Computed values

| compound | symmetry | system | experimental value | method | mean atomic volume [A^3/atom] |
|---|---|---|---|---|---|
| ordered Sn$_{1.5}$Si$_{3.5}$C | P3m1 | under 2 GPa | - | DFT-PBE | 21.1 |
| wurtzite zinc oxide | - | - | volume 11.90 Å³/atom (298 K, diffraction) | DFT-PBE | 12.4 |
| GeSi$_4$Sn | Imm2 | -1.5% (001) biaxial strain | - | DFT (LDA) | 21.8 |
| Cl$_2$INaO$_2$ | Cmcm | - | - | vdW-DF2 | 22.0 |